* Sc2Pd2Ge3 [P21/m], neutral Sc vacancy (12-fold site), 28-atom cell: hybrid DFT (HSE06) mean density of states in a window of roughly ±0.4 eV centred on E$_{F}$ 0.357 states/eV per atom
* Nb3PS6 [P21/m]: DFT (r2SCAN) mean density of states in a window of roughly ±0.4 eV centred on E$_{F}$ 0.416 states/eV per atom
* filled skutterudite SnCo$_{4}$Sb$_{12}$, neutral cobalt vacancy ($\mathrm{V_{Co}}$), periodic cell with 34 atoms: r²SCAN+rVV10 mean density of states in a window of roughly ±0.4 eV centred on E$_{F}$ 0.367 states/eV per atom
* infinite-layer SrCuO2 [P4/mmm], Sb substituting for Cu, 12.5% Sb: r²SCAN+SOC mean density of states in a window of roughly ±0.4 eV centred on E$_{F}$ 0.171 states/eV per atom
* Mg-La-Pt compound MgLaPt [P31m], neutral magnesium vacancy ($\mathrm{V_{Mg}}$), periodic cell with 27 atoms: r²SCAN+SOC mean density of states in a window of roughly ±0.4 eV centred on E$_{F}$ 0.687 states/eV per atom
* Ba3Cr2O8 [R-3m]: DFT-PBEsol mean density of states in a window of roughly ±0.4 eV centred on E$_{F}$ 0.398 states/eV per atom, spin polarization ratio near the Fermi energy 97.96 %, highest spin moment of any atom 0.756 μ_B
* Ba2Au4ZnGa3 [C222], Pb substituting for Ga (4-fold site), 1 in 9: hybrid DFT (HSE06) mean density of states in a window of roughly ±0.4 eV centred on E$_{F}$ 0.415 states/eV per atom
* palladium gold indium antimonide (Pd$_{3}$Au$_{3}$InSb) [Pm]: DFT-PBEsol mean density of states in a window of roughly ±0.4 eV centred on E$_{F}$ 0.421 states/eV per atom, isotropic shear modulus μ (Hill approximation) 26.05 GPa, VRH Young's modulus 73.95 GPa, maximum phonon frequency at Γ (simulation cell) 164.9 cm⁻¹, enthalpy of mixing ΔH$_{mix}$ from the P-6m2 end members Pd$_{6}$InSb and Au$_{6}$InSb -25.30 meV per atom, Poisson's ratio (Voigt–Reuss–Hill average) 0.419
* Np-Co compound NpCo$_{2}$ [Fd-3m]: DFT (r2SCAN) (remark: doubtful) mean density of states in a window of roughly ±0.4 eV centred on E$_{F}$ 1.625 states/eV per atom, spin polarization ratio near the Fermi energy 59.77 %, highest spin moment of any atom 3.546 μ_B; vs measured: ordered moment 0.5 μB (powder, for Np, 5 K, polarized neutron diffraction at 60 kOe)
* IrRhGe4 [Fddd], Al substituting for Ge, 1 in 16: DFT-PBEsol mean density of states in a window of roughly ±0.4 eV centred on E$_{F}$ 0.431 states/eV per atom
* gold fluoride (AuF$_{2}$) [Cmce]: HSE06+D3(BJ) mean density of states in a window of roughly ±0.4 eV centred on E$_{F}$ 0.299 states/eV per atom
* PdTi$_{8}$Si$_{2}$Sb$_{4}$ [C2]: rMS-RPBEl mean density of states in a window of roughly ±0.4 eV centred on E$_{F}$ 0.842 states/eV per atom
* scandium cobalt zinc germanide (ScCo$_{2}$ZnGe$_{2}$) [P-3m1], cadmium substitutional on zinc ($\mathrm{Cd_{Zn}}$), on 1 of 6 sublattice sites: DFT-PBEsol mean density of states in a window of roughly ±0.4 eV centred on E$_{F}$ 0.672 states/eV per atom
* Mn-Ir-Al compound MnIr$_{3}$Al$_{2}$ [P4/mmm], lead substitutional on aluminum ($\mathrm{Pb_{Al}}$), on 1 of 8 sublattice sites: DFT (r2SCAN) mean density of states in a window of roughly ±0.4 eV centred on E$_{F}$ 0.263 states/eV per atom, cell spin magnetic moment 0.085 μ_B, highest spin moment of any atom 4.062 μ_B
* La$_{6}$PSb$_{5}$ [C2/m], calcium substitutional on lanthanum ($\mathrm{Ca_{La}}$) (site 2 of 2), on 1 of 18 sublattice sites: DFT-PBEsol (remark: doubtful) mean density of states in a window of roughly ±0.4 eV centred on E$_{F}$ 0.350 states/eV per atom
* Nb4GaS8 [F-43m], neutral Nb vacancy, 26-atom cell: GFN1-xTB (tight binding) mean density of states in a window of roughly ±0.4 eV centred on E$_{F}$ 0.809 states/eV per atom
* TiRuAgAl [I-4m2], neutral Ag-on-Ti antisite, 36-atom cell: r²SCAN+SOC mean density of states in a window of roughly ±0.4 eV centred on E$_{F}$ 0.461 states/eV per atom
* Y3GeC [Cmcm], (100) surface, 3.7 Å film: DFT (r2SCAN) mean density of states in a window of roughly ±0.4 eV centred on E$_{F}$ 0.763 states/eV per atom
* Au-Ag-Zn-Al compound Au$_{4}$AgZn$_{2}$Al [R-3m], neutral zinc-on-silver antisite ($\mathrm{Zn_{Ag}}$), periodic cell with 32 atoms: HISS mean density of states in a window of roughly ±0.4 eV centred on E$_{F}$ 0.211 states/eV per atom
* Mo-Ir-Rh compound Mo$_{2}$Ir$_{3}$Rh$_{3}$ [P-6m2], neutral nitrogen interstitial ($\mathrm{N_{i}}$), periodic cell with 24 atoms: HISS mean density of states in a window of roughly ±0.4 eV centred on E$_{F}$ 0.510 states/eV per atom
* hafnium zirconium tantalum selenide (HfZr$_{2}$TaSe$_{8}$) [P2/m], neutral hafnium-on-zirconium antisite ($\mathrm{Hf_{Zr}}$) (site 2 of 2), periodic cell with 24 atoms: rVV10 mean density of states in a window of roughly ±0.4 eV centred on E$_{F}$ 0.323 states/eV per atom
* Mg-Y-Pt compound Mg$_{2}$YPt$_{9}$ [P4/mmm]: AM05 mean density of states in a window of roughly ±0.4 eV centred on E$_{F}$ 0.777 states/eV per atom
* W-Mo compound W$_{7}$Mo$_{5}$ [Cmmm], neutral tungsten vacancy ($\mathrm{V_{W}}$) (site 3 of 3), periodic cell with 24 atoms: DFT-PBEsol mean density of states in a window of roughly ±0.4 eV centred on E$_{F}$ 0.602 states/eV per atom
* platinum palladium antimonide (PtPd$_{3}$Sb) [C2/m], neutral antimony vacancy ($\mathrm{V_{Sb}}$), periodic cell with 30 atoms: rMS-RPBEl mean density of states in a window of roughly ±0.4 eV centred on E$_{F}$ 0.808 states/eV per atom